First-principles data

evGW0@r2SCAN predicts that monoclinic BiSBr (P21/m) has a calculated direct gap Eg,dir of 3.071 eV. As measured, BiSBr (Pnma) has a smallest direct gap of 2.03 eV (film, photothermal deflection spectroscopy).
r2SCANh predicts that TeP2O6F2 (P-3) has a calculated direct gap Eg,dir of 5.029 eV.
r2SCANh gives tetragonal In3P2Sb (P-4m2) a calculated direct gap Eg,dir of 0.721 eV.
HSE06 gives Cd2Zn2SeS3 (C2) a calculated direct gap Eg,dir of 2.367 eV and a harmonic mean of the directional hole effective masses of 0.359 m_0.
LDA (VWN) predicts that cubic SnMgF6 (Fm-3m) has a calculated direct gap Eg,dir of 4.940 eV.
r2SCAN-L predicts that trigonal IrCuK2H6 (P-3m1) has a calculated direct gap Eg,dir of 1.864 eV.
HSE06 gives Li2TlAsS4 (I-42m) a calculated direct gap Eg,dir of 2.447 eV.
HSE06 gives tetragonal Zn4Hg3S7 (I-4m2) a calculated direct gap Eg,dir of 1.752 eV.
HISS gives rhombohedral Al2Ga3P2Sb3 (R3m) (+2.25% shear strain between [11-20] and [1-100]) a calculated direct gap Eg,dir of 1.051 eV, an E_strain of 1.919 meV per atom and a shear component of the stress tensor of 1.096 GPa.
SOGGA11-X gives 2H-SiC (+1% uniaxial strain along [11-20], other dimensions held) a calculated direct gap Eg,dir of 6.934 eV. Experiment gives unstrained SiC (cubic, F-43m) a smallest direct gap of 6.0 eV (300 K).
LDA predicts that triclinic NbTaGa2Ba2O10 (P-1) (-1.2% biaxial strain in the (001) plane) has a calculated direct gap Eg,dir of 3.243 eV.
HISS+SOC gives LiLa2AuO2S2 (P-4m2) a calculated direct gap Eg,dir of 2.750 eV.